Computed values

MnN (space group I4/mmm), +2% biaxial strain in the (001) plane, other dimensions held by r2SCAN => D(E) averaged from about 0.4 eV below to about 0.4 eV above E<sub>F</sub> 0.295 states/eV per atom, largest on-site spin moment 3.527 μ_B, orbital magnetic moment μ<sub>L</sub> of the most magnetic species -0.006 μ_B, E<sub>strained</sub> − E<sub>unstrained</sub> 10.58 meV per atom, average in-plane stress (tensile positive) 8.448 GPa [measured: unstrained MnN (theta-MnN, tetragonally distorted NaCl type, I4/mmm): ordered moment 3.3 μB (for Mn, 300 K, neutron powder diffraction)]
Pt<sub>4</sub>S<sub>7</sub>Se<sub>3</sub>Sn (space group P3m1, no. 156), at 6 GPa by rev-vdW-DF2 => D(E) averaged from about 0.4 eV below to about 0.4 eV above E<sub>F</sub> 0.187 states/eV per atom
AsGaIn<sub>5</sub>N<sub>5</sub> (space group Cm, no. 8), +2% biaxial strain in the (001) plane, other dimensions held by optPBE-vdW => D(E) averaged from about 0.4 eV below to about 0.4 eV above E<sub>F</sub> 0.072 states/eV per atom
Sr2FeWO6 (space group Fm-3m), spins ferromagnetic by LDA+U => D(E) averaged from about 0.4 eV below to about 0.4 eV above E<sub>F</sub> 0.163 states/eV per atom, spin polarisation in the vicinity of the Fermi level -89.32 %, largest on-site spin moment 3.913 μ_B [measured: Sr2FeWO6 (P21/c): ordered moment 3.86 μB (for Fe, 10 K, neutron powder diffraction)]
Sc2CrNi9 (space group P4/mmm) by PBEsol => D(E) averaged from about 0.4 eV below to about 0.4 eV above E<sub>F</sub> 0.868 states/eV per atom, spin polarisation in the vicinity of the Fermi level 28.27 %, largest on-site spin moment 1.065 μ_B
RuZr5N5 (space group C2/m) by r2SCAN => D(E) averaged from about 0.4 eV below to about 0.4 eV above E<sub>F</sub> 0.524 states/eV per atom
Co<sub>3</sub>CrSb<sub>4</sub> (space group P-3m1, no. 164), spins up-up-down by WC => D(E) averaged from about 0.4 eV below to about 0.4 eV above E<sub>F</sub> 0.733 states/eV per atom, spin polarisation in the vicinity of the Fermi level 0.20 %, largest on-site spin moment 2.695 μ_B, magnetic energy difference ΔE vs. the FM-start calculation 114.2 meV per Cr atom
C<sub>3</sub>Ge<sub>5</sub>Si<sub>7</sub>Ta (space group R3m, no. 160) by r2SCAN => D(E) averaged from about 0.4 eV below to about 0.4 eV above E<sub>F</sub> 0.170 states/eV per atom
CuNiO2 (space group Pmmm), +1% uniaxial strain along [010] by r2SCAN => D(E) averaged from about 0.4 eV below to about 0.4 eV above E<sub>F</sub> 0.495 states/eV per atom, E<sub>strained</sub> − E<sub>unstrained</sub> 0.603 meV per atom, uniaxial stress σ (positive in tension) 1.985 GPa
Hf6SnBi2 (space group P-62c) by PBEsol => D(E) averaged from about 0.4 eV below to about 0.4 eV above E<sub>F</sub> 0.694 states/eV per atom, arithmetic mean of the Voigt and Reuss shear moduli 25.18 GPa, modulus of elasticity (Hill average) 70.55 GPa, highest Γ-point phonon frequency of the simulation cell 208.6 cm⁻¹, ν<sub>VRH</sub> 0.401, polycrystalline P-wave velocity 3.381 km/s
Ga<sub>5</sub>PbSr<sub>5</sub> (space group P-6m2, no. 187) by vdW-DF => D(E) averaged from about 0.4 eV below to about 0.4 eV above E<sub>F</sub> 0.374 states/eV per atom
molybdenum mononitride (MoN) (space group Pnma, no. 62) by rSCAN => D(E) averaged from about 0.4 eV below to about 0.4 eV above E<sub>F</sub> 0.387 states/eV per atom
Ag<sub>2</sub>Au<sub>8</sub>NbTa (space group P4/mmm, no. 123) by WC => D(E) averaged from about 0.4 eV below to about 0.4 eV above E<sub>F</sub> 0.477 states/eV per atom
Ba<sub>5</sub>Ga<sub>5</sub>Sn (space group P-6m2, no. 187) by LDA => D(E) averaged from about 0.4 eV below to about 0.4 eV above E<sub>F</sub> 0.428 states/eV per atom
thortveitite-type copper(II) pyroarsenate, -0.8% uniaxial strain along [001] by PBEsol => D(E) averaged from about 0.4 eV below to about 0.4 eV above E<sub>F</sub> 0.242 states/eV per atom, spin polarisation in the vicinity of the Fermi level 0.77 %, largest on-site spin moment 0.554 μ_B, E<sub>strained</sub> − E<sub>unstrained</sub> 0.214 meV per atom, uniaxial stress σ (positive in tension) -0.513 GPa
NaGe6 (space group Cmcm) by GFN1-xTB (tight binding) (remark: doubtful: it relaxed to a cell whose proportions differ from the given one's by over 8%) => D(E) averaged from about 0.4 eV below to about 0.4 eV above E<sub>F</sub> 0.270 states/eV per atom
PtS<sub>8</sub>Sn<sub>2</sub>Ta (space group P2/m, no. 10), +1% biaxial strain in the (001) plane by rev-vdW-DF2 (remark: doubtful: the average over energy may be far from the value at the Fermi level itself, and can even change the other way) => D(E) averaged from about 0.4 eV below to about 0.4 eV above E<sub>F</sub> 0.247 states/eV per atom
C<sub>10</sub>H<sub>6</sub>Br<sub>2</sub>AgI<sub>4</sub>N<sub>2</sub> (space group P-1, no. 2) by mBEEF => D(E) averaged from about 0.4 eV below to about 0.4 eV above E<sub>F</sub> 0.113 states/eV per atom
Al<sub>3</sub>NiY (space group Pnma, no. 62), -0.75% uniaxial strain along [010] by r2SCAN => D(E) averaged from about 0.4 eV below to about 0.4 eV above E<sub>F</sub> 0.420 states/eV per atom, E<sub>strained</sub> − E<sub>unstrained</sub> 0.555 meV per atom, uniaxial stress σ (positive in tension) -1.258 GPa
FeMnSi<sub>2</sub>Y (space group C2, no. 5) by optPBE-vdW => D(E) averaged from about 0.4 eV below to about 0.4 eV above E<sub>F</sub> 0.761 states/eV per atom, spin polarisation in the vicinity of the Fermi level -31.76 %, largest on-site spin moment 1.909 μ_B
Br<sub>2</sub>CuH<sub>4</sub>O<sub>4</sub>Pb<sub>2</sub> (space group P4mm, no. 99), on the lattice of H4Pb2CuO4Cl2 by PBEsol => D(E) averaged from about 0.4 eV below to about 0.4 eV above E<sub>F</sub> 0.092 states/eV per atom, largest on-site spin moment 0.595 μ_B
AsPPb<sub>2</sub> (space group Amm2, no. 38) by r2SCAN => D(E) averaged from about 0.4 eV below to about 0.4 eV above E<sub>F</sub> 0.335 states/eV per atom
Nb2AsP (space group Cm) by PBEsol => D(E) averaged from about 0.4 eV below to about 0.4 eV above E<sub>F</sub> 0.274 states/eV per atom
LuMn<sub>6</sub>Se<sub>8</sub> (space group Fm-3m, no. 225), +2% uniaxial strain along [111] by r2SCAN (remark: not the ground state) => D(E) averaged from about 0.4 eV below to about 0.4 eV above E<sub>F</sub> 0.230 states/eV per atom, spin polarisation in the vicinity of the Fermi level 39.24 %, largest on-site spin moment 4.479 μ_B, E<sub>strained</sub> − E<sub>unstrained</sub> 0.744 meV per atom, uniaxial stress σ (positive in tension) 0.398 GPa
Hf<sub>2</sub>Te (space group C2/m, no. 12), +2% biaxial strain in the (001) plane by HSE06 => D(E) averaged from about 0.4 eV below to about 0.4 eV above E<sub>F</sub> 0.474 states/eV per atom, E<sub>strained</sub> − E<sub>unstrained</sub> 9.843 meV per atom, average in-plane stress (tensile positive) 3.163 GPa
B<sub>4</sub>Mo<sub>3</sub>V (space group Cmc2<sub>1</sub>, no. 36), Cmc21 order with 40% unlike pairs by LDA => D(E) averaged from about 0.4 eV below to about 0.4 eV above E<sub>F</sub> 0.528 states/eV per atom
S<sub>4</sub>Se<sub>4</sub>SnZr<sub>3</sub> (space group P3m1, no. 156) by r²SCAN+D3(BJ) => D(E) averaged from about 0.4 eV below to about 0.4 eV above E<sub>F</sub> 0.136 states/eV per atom
C12H8Br2AuN4 (space group P-1), at a pressure of 10 GPa by r²SCAN+D4 (remark: doubtful: the average over energy may be far from the value at the Fermi level itself, and can even change the other way) => D(E) averaged from about 0.4 eV below to about 0.4 eV above E<sub>F</sub> 0.101 states/eV per atom
AgAl<sub>2</sub>NiRu<sub>2</sub> (space group P4mm, no. 99), at 5 GPa by LDA => D(E) averaged from about 0.4 eV below to about 0.4 eV above E<sub>F</sub> 0.810 states/eV per atom
Ag9Cu3Sn4 (space group Pm), -3% biaxial strain in the (010) plane by r2SCAN => D(E) averaged from about 0.4 eV below to about 0.4 eV above E<sub>F</sub> 0.244 states/eV per atom, average in-plane stress (tensile positive) -4.513 GPa
AlAsGa<sub>5</sub>N<sub>5</sub> (space group P3m1, no. 156), at 12 GPa by HSE06 => D(E) averaged from about 0.4 eV below to about 0.4 eV above E<sub>F</sub> 0.070 states/eV per atom
AuIn<sub>5</sub>Pd<sub>3</sub>Sn<sub>3</sub> (space group Cm, no. 8) by PBEsol => D(E) averaged from about 0.4 eV below to about 0.4 eV above E<sub>F</sub> 0.348 states/eV per atom